Simulation summary

At the MACE-MPA-0 (machine-learned potential) level, TaScO<sub>4</sub> (space group C2/c) shows an atomic volume of 11.4 Å³ per atom. At the PBE+D3(BJ) level, a two-dimensional structure of P<sub>2</sub>Se<sub>3</sub> (space group P2<sub>1</sub>/c) (3-layer stack) shows an energy of cleavage of 0.41 J m-2. According to PET-OMat-S (machine-learned potential), Cd<sub>2</sub>Mg<sub>4</sub>P<sub>2</sub>I<sub>5</sub>Cl (space group I4/mmm) has a G<sub>VRH</sub> of 22.59 GPa, an isotropic Young's modulus in the Voigt–Reuss–Hill (VRH) scheme of 57.50 GPa and a highest Gamma-point phonon wavenumber of the calculated cell of 246.0 cm⁻¹. At the vdW-DF2 level, the Ga<sub>2</sub>NP (11-20) surface (space group P3m1) (7.1 Å thick) shows an electron affinity of 4.57 eV. According to PBE+D3(BJ), PtHfS<sub>4</sub> (space group P2/m) has a CBM effective mass of 0.45 m₀. According to LDA, the TiHfO<sub>4</sub> (100) surface (space group I-4m2) (3.9 Å thick) has an E<sub>surf</sub> of 0.90 J m-2. According to r²SCAN, O incorporated on the N sublattice (ON) (next to 1 Ge and 2 Si) in GeSi<sub>5</sub>N<sub>8</sub> (space group I-4) (sublattice concentration 1/16) has a net magnetic moment of the simulation cell (spin only) of 1 Bohr magnetons and a maximum spin magnetic moment on a single atom of 0.363 Bohr magnetons. At the BLYP level, a (10-10) surface slab of Li<sub>2</sub>Ca (approx. thickness 11 Å, Ba instead of the outermost Ca) shows an electron work function of 1.97 eV. When TaPb2FeO6 (alloy, R3m) is measured, the ordered moment is 3.08 μB (for Fe, 10 K, neutron powder diffraction). At the RPBE level, TaPb<sub>2</sub>FeO<sub>6</sub> (space group Fm-3m) shows a maximum spin magnetic moment on a single atom of 4.013 Bohr magnetons. At the GGA-PBEsol level, a (001) surface slab of AuO<sub>2</sub> (approx. thickness 7 Å, Cu instead of the outermost Au) shows a near-Fermi-level density of states (DOS, window half-width ≈ 0.2 eV) of 1.764 states/eV per atom. According to rev-vdW-DF2, a two-dimensional structure of GeSb<sub>2</sub>Te<sub>4</sub> (space group R3m) (1-layer) has an energy of cleavage of 0.40 J m-2. At the optB88-vdW level, neutral antisite W on the Te sublattice (WTe) in WNbS<sub>2</sub>Te<sub>2</sub> (space group P-6m2) (24-atom simulation cell) shows a near-Fermi-level density of states (DOS, window half-width ≈ 0.4 eV) of 0.340 states/eV per atom. According to SevenNet-l3i5 (machine-learned potential), AlIn<sub>2</sub>As<sub>2</sub>Sb (space group Imm2) has a bulk modulus B of 50 GPa. According to PET-MAD-S 1.6 (machine-learned potential), the TiHfGe<sub>2</sub>Si<sub>2</sub> (100) surface (space group C2) (8.8 Å thick) has an E<sub>surf</sub> of 1.55 J m-2. At the PET-OMat-S (machine-learned potential) level, MgNi2AgGe2 (space group Pmn21) (remark: without LO-TO splitting) shows a maximum zone-center phonon frequency (no LO-TO splitting) of 259 cm⁻¹. At the revPBE+D3(BJ) level, GaAuS<sub>2</sub> (space group R3m) (remark: doubtful: it includes the strain energy of another functional's geometry) shows a formation energy of -0.30 eV/atom.